Calculated properties

When Be3MgO4 (space group I-42m) (-0.5% biaxial strain in the (100) plane) is calculated with MACE-MPA-0 (machine-learned potential), the V/N is 8 Å3/atom. We ran PET-MAD-S 1.6 (machine-learned potential) on pyrite-type nickel disulphide (space group Pa-3) ((001)-plane biaxial strain: +2%) and found that its V/N is 15 Å3/atom. In experiments on unstrained NiS2 (Pa-3), the volume is 15.24 Å³/atom (135 K, diffraction). When ordered Ga$_{0.8}$Al$_{0.2}$P$_{0.8}$As$_{0.2}$ (space group R3m) is calculated with PBEsol, the directional harmonic mean hole mass ⟨1/m$_h$*⟩⁻¹ is 0.217 m_e. We ran PBEsol on Cu2InGaO4 (space group P-3m1) (at 12 GPa) and found that its computed VBM–CBM gap is 0.7 eV. We ran LDA on Cu$_6$TeSe$_5$ (space group P3m1) (+2% biaxial strain in (0001), no Poisson relaxation) (remark: doubtful: the k-mesh, or the interpolation on it, may be too coarse) and found that its N(E) within ~0.4 eV of E$_F$ is 0.378 states/eV per atom. When GaAlO3 (space group R-3c) is calculated with HSE06@PBE, the computed lowest direct band-gap energy E$_{dir}$ is 4.509 eV. As measured, GaAlO3 (alloy, R-3c) has a band gap of 6.45 eV (film, XPS energy-loss onset). When Sr2HfTiO6 (space group Amm2) is calculated with LDA, the cell length a is 7.858 Å, the lattice constant b is 5.644 Å, the lattice constant c is 5.681 Å, the crystal density is 6.559 g/cm^3 and the mean nearest-neighbor separation is 2.058 Å. When Ba$_2$AlTaO$_6$ (barium aluminum tantalate) (space group P4/mmm) is calculated with PBE, the G$_H$ is 104.7 GPa, the Young's modulus (Voigt–Reuss–Hill average) is 256.7 GPa, the C11 is 309.0 GPa, the C12 is 99.85 GPa and the C13 is 99.34 GPa. When MoAl2 (space group I41/amd) (at 2 GPa) is calculated with PBE (remark: doubtful: the average over energy may be far from the value at the Fermi level itself, and can even change the other way), the N(E) within ~0.4 eV of E$_F$ is 0.775 states/eV per atom. When LiFePO$_4$ (lithium iron(II) phosphate) (space group Fdd2) (spin polarisation off) is calculated with PBE, the cell length a is 5.475 Å, the lattice constant b is 11.07 Å, the crystal density is 3.681 g/cm^3 and the mean nearest-neighbor separation is 1.682 Å. In experiments on LiFePO4 (olivine, Pnma), the density is 3.6 g/cm³ (theoretical density). When BaPbCl$_6$ (space group R-3m) is calculated with PBEsol, the directional harmonic mean hole mass ⟨1/m$_h$*⟩⁻¹ is 1.577 m_e. When GaGeInO$_4$ (space group R3m) is calculated with PBEsol, the V/N is 13 Å3/atom. We ran PET-OMat-S (machine-learned potential) on Sc$_2$GaBi$_3$ (space group P-6m2) (remark: without LO-TO splitting) and found that its ω$_{max}$(Γ) is 222 1/cm. We ran LDA on a 2D sheet of Sb$_2$Te$_3$ (diantimony tritelluride) (biaxial in-plane strain ε = +1%) and found that its softest optical mode frequency at q = 0 (negative if unstable) is 48.75 1/cm. We ran PET-OMAD-S (machine-learned potential) on ferroelectric orthorhombic hafnium(IV) oxide and found that its V/N is 11 Å3/atom. When HfO2 (P21/c) is measured, the volume is 11.53 Å³/atom (diffraction). We ran SCAN on L12 TaCo$_3$ and found that its V/N is 11 Å3/atom. Experiment gives it a volume of 12.36 Å³/atom (diffraction). We ran PBEsol on LaH$_2$F (space group P6/mmm) (uniaxial [11-20] strain of -1%) and found that its static dielectric constant κ is 14. We ran PBE on AuCuZn$_2$ (space group Fm-3m) (constrained to the AuAgZn$_2$ lattice) and found that its N(E) within ~0.2 eV of E$_F$ is 0.262 states/eV per atom, its average v$_F$ is 13.33 10⁵ m/s, its C11 is 67.43 GPa, its C12 is 70.72 GPa and its C44 is 36.23 GPa. We ran PBE on Nd$_3$FeCrSe$_7$ (space group P6$_3$) and found that its V/N is 25 Å3/atom. When hexagonal lutetium sesquioxide (uniaxial [0001] strain of +1.6%) is calculated with PBE, the cell length a is 3.551 Å, the lattice constant c is 5.855 Å, the crystal density is 10.34 g/cm^3, the mean nearest-neighbor separation is 2.215 Å, the shortest Lu–X distance (X in the first shell) is 2.139 Å and the longest Lu bond length in the first coordination shell is 2.522 Å. When unstrained Lu2O3 (cubic, Ia-3) is measured, the density is 9.41 g/cm³ (298 K). When ordered In$_{0.5}$Ga$_{0.5}$SbN$_2$ (space group Pm) is calculated with r²SCAN, the average nearest-neighbor distance at the 4-coordinate Sb site is 2.218 Å. When Sn3GeSi2N8 (space group Pm) (+3% biaxial strain in the (001) plane, other dimensions held) is calculated with PBEsol, the mean biaxial stress (tension positive) is 8.393 GPa. When beta-trisilicon tetranitride (space group P6$_3$/m) (initial structure: P63) is calculated with PET-MAD-S 1.6 (machine-learned potential), the ΔE (vs. I-43d phase) is -93.16 meV/atom. We ran HSE06@PBE on alpha-ditin pyrophosphate (space group P2$_1$/c) and found that its computed VBM–CBM gap is 4.2 eV.